Simulation summary

Formula  Symmetry  System  observed  Functional  Remark  Result
NaFeS2  P41212  -  -  HSEsol  -  net magnetization 0.0 μB per atom
monoclinic InBN2  Cm  -  -  PBEsol  -  electron effective mass 0.20 m_0
WTe2  -  sheet  -  revPBE  -  calculated E_g 1.0 eV
monoclinic NiPd2PtSi4  Pm  -  -  SevenNet-l3i5 (machine-learned potential)  -  heat of formation -0.5 eV per atom
monoclinic Al2NP  Cm  -  -  HSE06  -  calculated E_g 1.2 eV
Ti4CN3  Cmmm  -  -  SevenNet-l3i5 (machine-learned potential)  -  cell volume per atom 10 A^3/atom
trigonal tellurium  P3121  -  -  LDA (VWN)  doubtful: it includes the strain energy of another functional's geometry  energy relative to the C2/m phase -16.39 meV/atom
W3VS8  Pmm2  -  -  GFN1-xTB (tight binding)  -  lowest Γ-point phonon frequency excluding acoustic modes (imaginary reported as negative) 20.10 cm^-1
trigonal GaY2N3  P-3m1  at 10 GPa  -  PET-OMat-S (machine-learned potential)  -  bulk modulus B 201 GPa
C15 Zn2Hf  Fd-3m  -  Debye temperature = 289 K (calorimetric, low-temperature thermal measurement)  r²SCAN  -  Poisson's ratio (Hill) 0.262; longitudinal wave velocity of the polycrystalline aggregate 4.480 km s⁻¹; S-wave velocity of the polycrystalline material 2.543 km s⁻¹; Debye temperature from elastic wave velocities 333.1 K
hexagonal SnWS4  P-6m2  at 1.5 GPa  -  rev-vdW-DF2  -  unit-cell edge length a 3.363 Å; lattice parameter c 11.87 Å; crystal density 6.151 g/cc; ⟨d_NN⟩ 2.504 Å; average of the 6 shortest interatomic distances from the Sn site 2.548 Å
Pt2Pd2GeSi3  Pm  +1% biaxial strain in the (001) plane  -  PBE  -  near-Fermi-level density of states (DOS, window half-width ≈ 0.2 eV) 0.273 states/eV per atom; strain energy per atom 1.745 meV/atom; average in-plane stress (σ_xx + σ_yy)/2 (tensile > 0) 1.964 GPa
CdI2  -  sheet  -  r²SCAN  -  ⟨d_NN⟩ 3.015 Å; thickness between the outermost atoms 3.434 Å; unit-cell edge length a 4.291 Å; average of the 3 shortest interatomic distances from the I site 3.015 Å
orthorhombic Ag3Li  Cmmm  -  -  PET-MAD-S 1.6 (machine-learned potential)  -  cell volume per atom 17 A^3/atom
CdSeMoO6  -  sheet, -3% biaxial strain in its plane  -  r²SCAN  doubtful  harmonic mean of the directional hole effective masses 3.539 m_0
Sn2SSe  -  sheet, +2.4% uniaxial strain along a shortest lattice vector, other dimensions held  -  PET-OMAD-S (machine-learned potential)  without LO-TO splitting  highest phonon wavenumber at q = 0 (without LO–TO splitting) 270 cm^-1
rhombohedral Ni4Ti3  R-3  +2.25% shear strain between [11-20] and [1-100]  -  MEAM (force field)  -  strain energy per atom 1.016 meV/atom; stress in shear 1.162 GPa
tetragonal potassium chromium trifluoride  I4/mcm  -  a = 4.274 Å (tetragonal distorted perovskite)  PBEsol  -  unit-cell edge length a 5.828 Å; lattice parameter c 8.246 Å; crystal density 3.512 g/cc; ⟨d_NN⟩ 2.228 Å
tetragonal CuPt  P4/mmm  -  -  r²SCAN  -  near-Fermi-level density of states (DOS, window half-width ≈ 0.2 eV) 0.782 states/eV per atom; avg. Fermi velocity v_F 4.445 10⁵ m/s
tetragonal TaSbO5  I4mm  -  -  RPBE  -  calculated E_g 1.9 eV
rhombohedral IrPd  R-3m  +1.2% biaxial strain in the (0001) plane  -  PBE  -  avg. Fermi velocity v_F 3.897 10⁵ m/s; strain energy per atom 6.540 meV/atom; average in-plane stress (σ_xx + σ_yy)/2 (tensile > 0) 5.592 GPa
monoclinic Mg10GeBi  C2  +0.8% biaxial strain in the (001) plane  -  MACE-MPA-0 (machine-learned potential)  -  cell volume per atom 23 A^3/atom
tetragonal Zn2HgMgTe4  P-4m2  -  -  PBE+D3  -  harmonic mean of the directional hole effective masses 0.212 m_0
Hf2VCN2  I4mm  -  -  SCAN  not the ground state; doubtful: it includes the strain energy of another functional's geometry  heat of formation -1.4 eV per atom